DFT results

At the rev-vdW-DF2 level, As2Te2Se (P21/m) shows a calculated band gap of 0.0 eV. Experiment gives As2Te2Se (amorphous) an optical gap of 0.83 eV (298 K, glass; edge at 15% transmission, 0.178 cm thick (absorption about 8 cm-1), optical transmission).

According to DFT-LDA, Tl2Ag2SeTe (P-6m2) (remark: doubtful: the k-points may have missed a band edge, or a crossing of bands) has a calculated band gap of 0.4 eV.

According to HSE06 hybrid DFT, Mg2CdZnSe4 (I-42m) has a calculated band gap of 2.7 eV.

According to rVV10, YSeI (Pmmn) has a calculated band gap of 2.0 eV.

At the DFT-LDA level, SrCu (Cmcm) shows a calculated band gap of 0.0 eV.

According to DFT-LDA, TiPdNiAu (I-4m2) has a calculated band gap of 0.0 eV.

At the HSE06 hybrid DFT level, YScCu2Ga2 (P-3m1) (at 3 GPa) shows a calculated band gap of 0.0 eV.

At the HSE06 hybrid DFT level, MgCdZn2O4 (R3m) shows a calculated band gap of 2.0 eV.

According to r2SCAN+SOC, α-PbBiVO5 (uniaxially strained by -1.5% along [001], zero transverse strain) has a calculated band gap of 2.9 eV.

According to PBEsol+DMFT, TiO (P-62m) (-2.4% biaxial (10-10) strain at constant perpendicular cell length) has a calculated band gap of 0.0 eV.

At the HSE06 hybrid DFT level, Cu2In2SeSTe2 (C2) shows a calculated band gap of 0.9 eV.

At the HSE12s level, NiCu2Sn2 (P-6m2) shows a calculated band gap of 0.0 eV.

At the DFT-LDA level, MoPt2 (Immm) (-0.5% uniaxial strain along [100]) shows a calculated band gap of 0.0 eV.

According to r2SCAN meta-GGA, Ca6Mg2O (Fm-3m) has a calculated band gap of 0.0 eV.

According to HSE06 hybrid DFT, InGa2AlP4 (Amm2) has a calculated band gap of 1.9 eV.

At the DFT-LDA level, Ta2CuAs4 (P-4m2) shows a calculated band gap of 0.0 eV.

At the HSE06 hybrid DFT level, Pb3CdSnS5 (R3m) (uniaxially strained by +1% along [0001], zero transverse strain) shows a calculated band gap of 0.8 eV.

According to DFT-LDA, Cu5SnSb (P4/mmm) has a calculated band gap of 0.0 eV.

At the r2SCAN meta-GGA level, Sc2NiIr (Cmmm) shows a calculated band gap of 0.0 eV.

At the HSEsol+SOC level, IrRu3 (Imm2) shows a calculated band gap of 0.0 eV.

According to RS-DDH, Lu2Si2O7 (C2/m) has a calculated band gap of 7.9 eV. When it is measured, the optical gap is 7.15 eV (10 K, exciton peak in synchrotron VUV luminescence excitation).

At the WC level, CdSnSe2 (P4/mmm) shows a calculated band gap of 0.0 eV.

At the Hartree-Fock level, K2AuBi (Cmcm) shows a calculated band gap of 5.4 eV.

At the DFT-LDA level, chalcostibite CuSbS2 (Pnma) shows a calculated band gap of 0.6 eV. Measurements on it find a band gap of 1.5 eV (approximate).